compound, space group, system, functional, atomic volume [Å3/atom], observed
AgMo3, P4/mmm, -, DFT (PBE), 16.3, -
zinc-blende CdS, F-43m, +1.5% biaxial strain in the (110) plane, DFT (PBEsol), 25.0, unstrained CdS (F-43m): volume 24.81 Å³/atom (diffraction)
6H-silicon carbide, P63mc, -, MEAM (force field), 10.4, "volume 10.36 Å³/atom (6-layer polytype, diffraction)"
B1 tantalum monocarbide, -, at 8 GPa, PET-OMAD-S (machine-learned potential), 10.7, TaC (Fm-3m) at ambient pressure: volume 11.04 Å³/atom (diffraction)
gallium(III) nitride, -, +1.6% biaxial strain in the (11-20) plane, PET-OMat-S (machine-learned potential), 12.0, unstrained GaN (P63mc): volume 11.52 Å³/atom (diffraction)
Li3As, P63/mmc, -, DFT (PBEsol), 16.0, volume 16.27 Å³/atom (diffraction)
LuTlSe2, R-3m, -, r2SCAN meta-GGA, 28.1, -
Pt2Ga3, P-3m1, -, r2SCAN meta-GGA, 16.4, volume 15.95 Å³/atom (diffraction)
CsCl-type MgPd, Pm-3m, -, DFT (PBEsol), 15.5, volume 15.78 Å³/atom (diffraction)
HfNbN, P3m1, -, MACE-MPA-0 (machine-learned potential), 14.5, -
CaB2SnO6, R-3, -, PET-OMAD-S (machine-learned potential), 11.0, volume 10.96 Å³/atom (diffraction)
rock-salt lutetium monosulfide, -, +0.75% biaxial strain in the (001) plane, DFT (PBE), 19.8, unstrained LuS (Fm-3m): volume 18.85 Å³/atom (diffraction)
BeZnSe2, P3m1, -, PET-MAD-S 1.6 (machine-learned potential), 20.0, -
gamma-cuprous bromide, F-43m, -, r2SCAN meta-GGA, 22.6, volume 23.09 Å³/atom (diffraction)
TaRe2, P-3m1, -, AM05, 15.4, -
calcium cyanamide, R-3m, -, DFT-LDA, 13.8, volume 14.54 Å³/atom (diffraction)